UFrS2 (space group P6_3/mmc, No. 194) by r²SCAN+rVV10 => computed band gap 0.00 eV
Cu2MgSiTe3S (space group Cm) by GW (G0W0@r²SCAN) => computed band gap 1.90 eV
CoCu2DyRa2O7 (space group Pmmm, No. 47) by HSE06 hybrid DFT (remark: 4f levels left out) => computed band gap 1.69 eV
chalcopyrite copper thiogallate, geometry optimized with r2SCAN by G0W0@r²SCAN => computed band gap 2.16 eV; vs expt.: band gap 2.35 eV (powder, 295 K, diffuse reflectance)
Rb3Pb2CuCl9 (space group P-3m1) by HSE06 hybrid DFT => computed band gap 1.13 eV
B20 iron monosilicide by HSE06 hybrid DFT => computed band gap 0.00 eV; vs expt.: band gap 0.06 eV (B20, approximate value)
Rb6I2Cl3 (space group C2/m, No. 12) by r²SCAN+rVV10 => computed band gap 0.53 eV
Pu2CeRb3S6 (space group C2/m, No. 12) by HSE06 hybrid DFT => computed band gap 2.45 eV
ZnCdKF6 (space group P312, No. 149) by HSE06 hybrid DFT => computed band gap 0.63 eV
VNi3Te4 (space group P-43m, No. 215) by HSE06 hybrid DFT => computed band gap 0.53 eV
NiGe3P4 (space group I-42m, No. 121) by GW (G0W0@HSE06) => computed band gap 0.39 eV
NbCuK2S4 (space group Fddd, No. 70), using the r2SCAN-rVV10 relaxed structure by G0W0@r²SCAN, plus r²SCAN's shift by spin-orbit coupling => computed band gap 3.47 eV
CrVO4-type indium orthovanadate, geometry optimized with r2SCAN by G0W0@r²SCAN => computed band gap 5.18 eV
BiKCsF6 (space group P-31c, No. 163) by HSE06 hybrid DFT => computed band gap 1.58 eV
HgCuAgGeTe4 (space group I-4, No. 82) by GW (G0W0@HSE06) => computed band gap 0.32 eV
CoTl2Br2F2 (space group C2/m, No. 12) by HSE06 hybrid DFT => computed band gap 3.91 eV
stannite GaZn2CuSe4 (space group I-42m, No. 121) by GW (G0W0@r²SCAN) => computed band gap 1.94 eV
Pu2CaNa3S6 (space group C2/m, No. 12) by HSE06 hybrid DFT => computed band gap 1.19 eV
chalcopyrite AgInS2 (space group I-42d), on the r2SCAN structure by G0W0@r²SCAN, plus r²SCAN's shift by spin-orbit coupling => computed band gap 1.70 eV; vs expt.: band gap 1.87 eV (chalcopyrite, 300 K)
Pu2LiN3 (space group Immm, No. 71) by HSE06 hybrid DFT => computed band gap 1.10 eV
InCs2F6 (space group P6_3mc, No. 186) by HSE06 hybrid DFT => computed band gap 0.44 eV
marcasite-type ruthenium diantimonide, geometry optimized with r2SCAN by G0W0@r²SCAN => computed band gap 0.38 eV; vs expt.: band gap 0.33 eV (electrical transport)
UHg3Rb2Br6 (space group C2/m, No. 12) by HSE06 hybrid DFT => computed band gap 1.76 eV
bowieite (dirhodium trisulfide) by GW (G0W0@r²SCAN) => computed band gap 0.77 eV; vs expt.: band gap 0.8 eV (orthorhombic, thermal gap)